{"compound": "SiSe", "space_group": "C2/m", "method": "DFT (LDA)", "theoretical band gap Eg [eV]": 0.00}
{"compound": "cesium gold manganese telluride (CsAuMnTe2)", "space_group": "Cmme, no. 67", "system": "all spins aligned parallel", "method": "SOGGA11", "maximum site-projected spin moment [μB]": 4.253}
{"compound": "intermetallic CrCo4Ga3", "space_group": "P4/mmm, no. 123", "method": "PET-OMat-S (machine-learned potential)", "bulk modulus B [GPa]": 177}
{"compound": "barium gold fluoride (BaAuF5)", "space_group": "P-1, no. 2", "method": "rVV10", "remark": "doubtful", "me* [m0]": 2.09}
{"compound": "Sc2Te3 (scandium(III) telluride)", "space_group": "Fddd, no. 70", "experiment": "volume = 29.41 Å³/atom (298 K, diffraction)", "method": "vdW-DF2", "volume per atom [Å3/atom]": 32.8}
{"compound": "LiIn3P2Te2", "space_group": "P-4m2, no. 115", "method": "DFT (LDA)", "θD from the mean sound velocity [K]": 200.0}
{"compound": "YW4Cu3O12", "space_group": "Im-3", "method": "DFT-PBEsol", "E_f [eV per atom]": -1.71}
{"compound": "intermetallic La3Ni4Ga2", "space_group": "C2/m, no. 12", "system": "under biaxial strain of +1.6% in the (100) plane", "method": "DFT-HSE06", "theoretical band gap Eg [eV]": 0.00}
{"compound": "intermetallic TiGa3", "space_group": "Pm-3m, no. 221", "method": "MACE-MPA-0 (machine-learned potential)", "bulk modulus B [GPa]": 107}
{"compound": "lead magnesium tin sulfide (Pb2MgSn2S5)", "space_group": "R-3m, no. 166", "method": "PET-OMAD-S (machine-learned potential)", "remark": "without LO-TO splitting", "highest phonon wavenumber at q = 0 (without LO–TO splitting) [cm^-1]": 281}
{"compound": "intermetallic MnFe8Pt3", "space_group": "Pmmm, no. 47", "method": "DFT-PBEsol", "remark": "not the ground state", "E_f [eV per atom]": -0.01}
{"compound": "vanadium aluminum carbide (V5AlC2)", "space_group": "Immm, no. 71", "method": "HSEsol", "density of states N(E) averaged over approximately EF ± 0.2 eV [states/eV per atom]": 0.327}
{"compound": "tin tantalum vanadium sulfide (SnTaVS6)", "space_group": "P-31m, no. 162", "method": "rev-vdW-DF2", "remark": "not the ground state", "E_f [eV per atom]": -0.82}
{"compound": "intermetallic LiNbRuPb", "space_group": "F-43m, no. 216", "method": "DFT-PBEsol", "reciprocal of the direction-averaged inverse hole effective mass [m0]": 0.616, "VRH shear modulus G [GPa]": 56.80, "Hill Young's modulus EH [GPa]": 151.9, "stiffness matrix element C11 [GPa]": 211.5, "stiffness matrix element C12 [GPa]": 127.2}
{"compound": "CsBrF2", "space_group": "R-3m, no. 166", "system": "cell parameters taken from CsClF2", "method": "DFT-PBEsol", "me* [m0]": 1.21}
{"compound": "Mg2CdSe2Te", "space_group": "Cmc21, no. 36", "method": "PBE0", "theoretical minimum vertical band gap [eV]": 3.435}